First-principles data

| Crystal | Space group | System | Method | Remark | Result | observed |
|---|---|---|---|---|---|---|
| La7In3O2 | Cmmm | (010) surface | RPBE | on (010), next to In and La | DFT-RPBE energy of side-by-side N2 dissociation products -0.83 eV | - |
| Ni13IrO14 | R-3 | - | r2SCAN+U | - | volume per atom 9.3 Å3/atom | - |
| Na5Bi6Te12 | P2/m | (001) surface | r2SCAN+rVV10 | - | surface energy σ 0.28 J m-2 | - |
| Be3CdPo4 | I-42m | - | DD-RSH-CAM with spin-orbit coupling | - | calculated lowest direct band-to-band transition energy minus band gap in DD-RSH-CAM 0.00 eV | - |
| Na2ZnNiO4 | P2/c | - | r²SCAN | - | E_form -1.46 eV/atom | - |
| Hf4Zr5N10 | P6_3/mmc | - | r²SCAN | - | shear modulus 124 GPa; modulus of elasticity in tension 317 GPa | - |
| Ba4SrH4(CN2)3 | P4/mbm | - | PBEsol ΔSCF, scaled to measurement | - | estimated position of the lowest-energy 4f–5d absorption of trivalent cerium 2.07 eV | - |
| ScAl3Te6 | P-31c | (3-1-21) surface | r2SCAN+rVV10 | - | surface energy σ 0.35 J m-2 | - |
| Na8SnO6 | R-3 | - | r²SCAN | - | shear modulus 33 GPa; modulus of elasticity in tension 87 GPa | - |
| HfMoB2C | P-6m2 | - | r²SCAN | - | magnetic moment 0.00 μ_B/atom | - |
| Mg4ZnO5 | Immm | - | HSE06 | - | magnetic moment 0.00 μ_B/atom | - |
| Pd3Cu22Ag2Au9 | C2/m | - | r²SCAN | - | E_form -0.04 eV/atom | - |
| tetraaluminium tricarbide (10-14) surface | R-3c | - | r²SCAN | - | ionization energy 3.55 eV | - |
| Cu2ScGaO4 | C2/c | - | HSE06 | - | calculated E_gap 3.15 eV | - |
| MgNi3B2 (10-10) surface | P6_222 | - | r²SCAN | on the MgNi side of (10−10), next to Ni | dissociative chemisorption energy of CH4 with fragments on neighbouring sites at the r²SCAN level -0.92 eV | - |
| YAl7Cr8Sb8O48 | Cmm2 | - | r2SCAN+U | - | E_form -2.27 eV/atom | - |
| Na4Mo3Te5 | P2_1/c | - | r²SCAN | - | density 5.21 g/cm3; formation energy with respect to competing phases 138 meV atom⁻¹; energy of cohesion 3.30 eV/atom | - |
| CsAgHfTe3 | Cmcm | - | r²SCAN | - | volume per atom 34.0 Å3/atom | - |
| ruthenium monoboride | I4_1md | - | r²SCAN | - | density 9.18 g/cm3; formation energy with respect to competing phases 80 meV atom⁻¹; energy of cohesion 6.52 eV/atom; total density of states (TDOS) at EF 0.61 per eV per atom | - |
| NiPd3 | I4/mmm | - | r²SCAN | - | volume per atom 14.0 Å3/atom | - |
| Al2GeO5 | Cc | - | r²SCAN | - | density 4.75 g/cm3; formation energy with respect to competing phases 28 meV atom⁻¹; energy of cohesion 5.87 eV/atom | - |
| disodium disilicate | Aem2 | - | AFQMC on the volume (with the RPA's size correction and r2SCAN's curve) | - | volume from auxiliary-field quantum Monte Carlo 14.17 Å3/atom; bulk modulus K calculated with AFQMC 52 GPa | Na2Si2O5 (P21/c): volume 13.64 Å³/atom (diffraction) |
| Bi2MnSe4 | C2/m | - | r2SCAN+rVV10 | - | volume per atom 26.4 Å3/atom | - |
| RbNaCu2Te2 | P-3m1 | - | r²SCAN | - | E_form -0.65 eV/atom | - |
| lead hafnium oxide | R-3 | - | HSE06 | - | volume per atom 19.6 Å3/atom | PbHfO3 (Pbam): volume 14.10 Å³/atom (100 K, diffraction) |
| TiSn7O16 | Fmmm | - | HSE06 | - | E_form -1.86 eV/atom | - |
| AlW2O6 | P4_2/mnm | - | r²SCAN | - | shear modulus 153 GPa; modulus of elasticity in tension 390 GPa | - |
| YHf2ZrN4 | R-3m | - | PBEsol | - | volume per atom 12.1 Å3/atom | - |
| Hf3N2 | Immm | - | r²SCAN | - | magnetic moment 0.00 μ_B/atom | - |
| Sc29S35 | R-3 | - | r2SCAN+rVV10 | - | volume per atom 19.2 Å3/atom | - |
| Lu3GeV8O24 | P1 | - | HSE06 | - | maximum local magnetic moment 0.75 μB; magnetization 0.00 T; magnetic energy difference ΔE = E_other − EFM (lowest-energy other order) -3 meV per magnetic atom | - |
| CdIn2SnAs4 | I-42m | - | HSE06+D3 | - | volume per atom 27.2 Å3/atom | - |